hexagonal Ni2P (#189) / PBEsol / atomic volume 10.8 Å³/atom; vs measured: volume = 11.17 Å³/atom (diffraction)
tetragonal Ga2InP3 (#119) / LDA / calculated largest E_g near the Fermi energy 0.982 eV / calculated electronic gap between occupied and empty levels 0.982 eV
orthorhombic CrOCl (#59), two-dimensional (2D) nanosheet, 2-layer-thick film / LDA+U / largest local magnetic moment (spin contribution) 2.913 μB
trigonal Ga3InAs2Sb2 (#156), neutral missing gallium atom (v_Ga) (site 2 of 3), (0001) biaxial strain ε = +1.6%, 32-atom cell, relative to the pure elements / MACE-MPA-0 (machine-learned potential) / E_form 1.77 eV
monoclinic ordered Cs0.25Rb0.75O (#5) / RPBE / orientationally averaged effective hole mass (harmonic average) 3.314 mₑ / frequency of the highest optical mode at Γ in the computed cell 741.1 1/cm / energy relative to the composition-weighted average of CsO and RbO in their Immm forms 3.769 meV/atom
PdAuCuSn2 (P3m1) / PET-OMAD-S (machine-learned potential) / c44 14.32 GPa / Voigt-Reuss-Hill Poisson ratio ν_VRH 0.418 / longitudinal acoustic velocity (polycrystalline average) 3.453 km s⁻¹ / speed of sound (shear waves, polycrystal) 1.298 km s⁻¹ / θ_D from elastic constants 165.4 K
orthorhombic Ta2HfV2C5 (010) (#71), thickness t = 8.8 Å / PBE / electronic density of states near the Fermi level (within about 0.2 eV) 0.366 states/eV per atom
orthorhombic Zn6S3SeTe2 (#25), neutral lithium interstitial (Li_i), 24-atom cell, chemical potentials of the pure elements / r2SCAN (remark: doubtful: it includes the strain energy of another functional's geometry) / E_form 0.86 eV